Simulation summary

When tetragonal CsO2 in I4/mmm (-2% biaxial strain in the (001) plane) is calculated with SevenNet-l3i5 (machine-learned potential), the volume per atom is 23.6 Å³/atom. In experiments on unstrained CsO2 (I4/mmm), the volume is 24.55 Å³/atom (diffraction).

When MoN₂W in P3̄m1, trigonal (uniaxially strained by -0.5% along [0001]) is calculated with PET-OMat-S (machine-learned potential), the volume per atom is 10.1 Å³/atom.

When Si₂N₂O (disilicon dinitride oxide) in Cmc2₁, orthorhombic (under biaxial strain of +3% in the (100) plane) is calculated with WC, the electron band mass is 0.51 m₀.

When Nb2W3C2N3 in Pm is calculated with LDA, the shortest N–X distance (X in the first shell) is 2.159 Å and the distance from nitrogen to the furthest atom in its first coordination sphere is 2.208 Å.

We ran PET-OMat-S (machine-learned potential) on Hg₃S₃Se₂Zn₂ in Cm, monoclinic (remark: without LO-TO splitting) and found that its highest-frequency Γ mode without LO–TO splitting is 289 cm^-1.

We ran GFN1-xTB (tight binding) on B1 indium mononitride and found that its VRH shear modulus G is 73.59 GPa, its modulus of elasticity (Hill average) is 185.1 GPa, its c11 is 294.6 GPa, its c12 is 43.31 GPa and its c44 is 50.65 GPa.

When CuAlSe₂ (copper aluminum selenide) in R3̄m, rhombohedral is calculated with r2SCAN, the average ε∞ is 6.919 and the long-wavelength index of refraction (isotropic average) is 2.630. In experiments on CuAlSe2 (chalcopyrite, I-42d), the electronic permittivity is 6.3 (from refractive index squared) and the refractive index is 2.6.

When MoSe₆Zr₂ in C2/m, monoclinic is calculated with rev-vdW-DF2 (remark: not the ground state), the total magnetic moment per atom is 0.12 μB per atom.